First-principles data

| formula | symmetry | system | method | remark | result | experiment |
|---|---|---|---|---|---|---|
| TaMoCo4Al2 | P4/mmm | +1.5% biaxial strain in the (001) plane, other dimensions held | DFT (PBEsol) | - | density of states within about 0.2 eV of the Fermi level 0.763 states/eV per atom; spin polarisation near the Fermi level -15.96 %; largest spin moment on one atom 1.041 μB; mean in-plane stress, positive in tension 6.691 GPa | - |
| MnTa2S2Se4 | P3m1 | non-spin-polarized | OFR2 | - | density of states within about 0.4 eV of the Fermi level 0.745 states/eV per atom | - |
| C8H6S2 | P2_1/c | +3.6% shear deformation between [001] and [010] | r2SCAN+D3(BJ) | - | lowest optical phonon at the zone centre (negative if imaginary) 35.46 cm⁻¹ | - |
| ReTa4S10 | Cm | fixed Ta4ReSe10 cell | HSE06 hybrid DFT | - | calculated band gap 0.0 eV | - |
| Ti5S4Se6 | Cm | Cm order with 47% unlike pairs | TM | doubtful: it includes the strain energy of another functional's geometry | formation energy -1.3 eV per atom | - |
| NiCrSi | Pnma | ↑↑↓↓ | HSE06 hybrid DFT | - | magnetic moment 0.0 μB per atom | - |
| AgAlS2 (silver aluminum sulfide) | P3m1 | +3% shear deformation between [1-100] and [0001] | DD-RSH-CAM | - | calculated band gap 3.0 eV | unstrained AgAlS2 (I-42d): band gap = 3.13 eV (single crystal, room-temperature gap) |
| Mo3Ti3CN2 | P31m | - | HSE06 hybrid DFT | - | calculated band gap 0.0 eV | - |